Calculated properties

* Ca2CuO3 [Immm], (100) surface, 6.5 Å film: DFT-HSE06 calculated band gap 0.00 eV; vs measured: bulk Ca2CuO3 (Immm): band gap = 1.7 eV (electron spectroscopy)
* NiIr₂(010) surface [Immm], 12.9-Å-thick slab: DFT-HSE06 calculated band gap 0.00 eV
* YAsS4 [P-1], sheet, 1 layer: DFT (LDA) calculated band gap 1.65 eV
* WSi(100) surface [P4/nmm], 11.0-Å-thick slab: mBEEF calculated band gap 0.00 eV
* Ru6Co6Cu3Ni [Fmm2]: DFT-HSE06 calculated band gap 0.00 eV
* MgSr₃C₈ [Cm]: r²SCAN+D4 calculated band gap 2.74 eV
* Ga₅InMg₆(010) surface [C2/m], 12.9-Å-thick slab: DFT-PBEsol calculated band gap 0.00 eV
* Sn₂ZrS₅Se [Cm], free-standing 2D crystal, 2-layer slab: HSE06+D3 calculated band gap 1.36 eV
* Al₅Zn₂Sr(010) surface [Immm], 18.3-Å-thick slab: DFT-HSE06 calculated band gap 0.00 eV
* AlGa₂PtLa(100) surface [Imm2], 8.5-Å-thick slab: DFT-HSE06 calculated band gap 0.00 eV
* Ir₆NbTi₅(010) surface [Immm], 10.5-Å-thick slab: DFT-HSE06 calculated band gap 0.00 eV
* In₄ZnMgSi₂N₈ [Amm2]: DFT (LDA) calculated band gap 1.17 eV